DFT results

When NdN (neodymium mononitride) [Fm-3m, No. 225] is calculated with HSE06 hybrid DFT (remark: 4f levels left out), the theoretical band gap is 0.57 eV. In experiments on ZnSe (F-43m), the formation enthalpy is -38 kcal/mol (298 K). We ran OFR2 on zincblende zinc(II) selenide [F-43m, No. 216] and found that its energy of formation is -0.75 eV/atom. When ZrN (Fm-3m) is measured, the C44 is 138 GPa (rock salt). We ran vdW-DF2 on rock-salt ZrN [Fm-3m] and found that its elastic constant C33 is 446 GPa, its elastic constant C44 is 105 GPa and its elastic constant C66 is 105 GPa. Experiment gives BN (F-43m) a formation enthalpy of -266.9 kJ/mol, or -1.383 eV/atom (powder, 298.15 K, fluorine bomb calorimetry). We ran r²SCANh on BN (boron nitride) [F-43m, No. 216] and found that its energy of formation is -1.35 eV/atom. When Ba<sub>2</sub>ZnV<sub>2</sub>O<sub>8</sub> [P2<sub>1</sub>/c, No. 14] is calculated with SCAN, the theoretical band gap is 3.91 eV. When Ca3Ga3TaSi2O14 (P321) is measured, the C33 is 227.3 GPa (296 K, at constant electric field), the C44 is 39.02 GPa (4.2 K, ultrasonic pulse-echo) and the C66 is 44.2 GPa (langasite type, single crystal, 298 K, resonance-antiresonance). When langasite-type catangasite is calculated with HSEsol, the elastic constant C33 is 238 GPa, the elastic constant C44 is 28.4 GPa and the elastic constant C66 is 41.5 GPa. Experimentally, Nb3Sn (Pm-3n) has a volume of 18.33 Å³/atom (diffraction). We ran optB88-vdW on A15 triniobium tin and found that its volume is 18.7 Å³/atom. We ran r2SCAN meta-GGA on IrSn<sub>2</sub> [Fm-3m, No. 225] and found that its energy of formation is -0.30 eV/atom.